DFT results

Nb₃YO₆ (P6₃22, No. 182) was studied in r2SCAN, where its incompressibility equals 176 GPa.
Within r2SCAN, the (110) surface of HfNiSi (F-43m) (no spin) is found to have a surface energy γ of 2.52 J m-2.
Cd₉Cs₈Te₁₅ (Cm, No. 8) (gap: HSE06, wavelength: 589, thickness: 500) was studied in r2SCAN with spin-orbit coupling, by independent particles and with the shift to HSE06's gap, at long wavelengths, where its long-wavelength refractive index (IPA + SOC) equals 2.45 and its zero-frequency IPA birefringence including spin–orbit interaction equals 0.220.
Within r2SCAN, Pd2PtGe6 (P4/mbm) (no spin) is found to have a volume per atom of 17.6 Å³/atom.
Sn₂Y (Cmcm, No. 63) was studied in vdW-DF-cx, where its density equals 7.10 g cm⁻³, its formation energy ΔE_cp relative to the most competing phases equals -16 meV/atom and its N(E_F) equals 0.44 per eV per atom.
Within r2SCAN+D4, Zr₂Hf₂AsN₄Br₂ (R3̄m, No. 166) is found to have a density of 7.32 g cm⁻³, a formation energy ΔE_cp relative to the most competing phases of 46 meV/atom and a N(E_F) of 0.12 per eV per atom.
ZnCu₂O₂ (P4₁2₁2, No. 92) was studied in HSE06, where its calculated E_gap equals 1.76 eV.
Al₂Co₄MnHf (P4/mmm, No. 123) was studied in r2SCAN, where its density equals 8.73 g cm⁻³, its formation energy ΔE_cp relative to the most competing phases equals 22 meV/atom, its cohesive energy (E_coh) equals 4.90 eV per atom and its N(E_F) equals 0.27 per eV per atom.
marcasite-type RuP2 (Pnnm) was studied in r2SCAN, where its formation energy equals -0.69 eV per atom.
Bi₂TeS₂ (R3m, No. 160) was studied in AMSET without the carriers' screening of phonons (r2SCAN's bands fitted to HSE06's, with spin-orbit coupling), where its μ_e (AMSET, 300 K) equals 176 cm²/(V s), its maximum n-type power factor at 300 K (AMSET) equals 2.7 μW/(cm K²), its Seebeck coefficient calculated with AMSET at 300 K and an electron concentration of 10¹⁹ cm⁻³ equals -122 μV/K, its maximum n-type thermoelectric figure of merit at 300 K for an assumed κ_L equals 0.07, its AMSET-calculated n-type mobility at 300 K along the axis with the second-highest mobility equals 225 cm²/(V s) and its inverse electron lifetime due to polar phonons in the impurity-free crystal at 300 K equals 41.7 per ps.
Rb₂W₃O₁₂Te (P31c, No. 159) was studied in r2SCAN, where its volume per atom equals 15.7 Å³/atom. In the lab, Rb2W3O12Te (P31c) shows a volume of 15.46 Å³/atom (diffraction).
Within r2SCAN, α-tantalum oxyphosphate is found to have a volume per atom of 11.9 Å³/atom. In the lab, TaO(PO4) (P21/c) shows a volume of 14.08 Å³/atom (diffraction).
BeNd₂RaO₅ (I4/mcm, No. 140) was studied in r2SCAN, where its incompressibility equals 145 GPa.
Within DD-RSH-CAM with spin-orbit coupling, LiSbO₂ (P2₁/c, No. 14) is found to have a calculated E_gap of 4.67 eV.
Within r2SCAN+rVV10, the IrRhS₃ (010) surface (Pca2₁, No. 29) is found to have a surface energy γ of 1.10 J m-2.
aluminum tantalate (I4₁/a, No. 88) was studied in r2SCAN, where its static dielectric constant equals 20.6.
In₄Ag₂Se₇ (C2, No. 5) was studied in r2SCAN, where its density equals 5.48 g cm⁻³, its formation energy ΔE_cp relative to the most competing phases equals 12 meV/atom and its cohesive energy (E_coh) equals 3.13 eV per atom.
Ga₁₂ZnRb₄Sb₄P₆ (I4̄3m, No. 217) was studied in HSE06, where its calculated E_gap equals 1.40 eV.
Within r2SCAN, Al₅CoTe₃O₁₈ (P321, No. 150) is found to have a volume per atom of 9.5 Å³/atom.
NaMn2FeO6 (C2/m) was studied in r2SCAN+U, where its calculated smallest valence-to-conduction band separation at the same k-point equals 2.71 eV.
Within r2SCAN+rVV10, SnAg₂Te₃ (Cmc2₁, No. 36) is found to have an incompressibility of 43 GPa.
Within G0W0 from r2SCAN, theta-Al2O3 (C2/m) is found to have a calculated lowest direct G₀W₀ quasiparticle gap including SOC of 8.47 eV and a calculated energy difference between the lowest direct and fundamental quasiparticle gaps (G₀W₀ including spin–orbit coupling) of 0.37 eV.
AlCoMgO₄ (P4₁22, No. 91) was studied in r2SCAN+U, where its calculated E_gap equals 3.32 eV.
CdMg₃Li₈Si₄Te₁₆ (P4̄, No. 81) was studied in r2SCAN, where its density equals 4.01 g cm⁻³, its formation energy ΔE_cp relative to the most competing phases equals 2 meV/atom and its cohesive energy (E_coh) equals 3.03 eV per atom.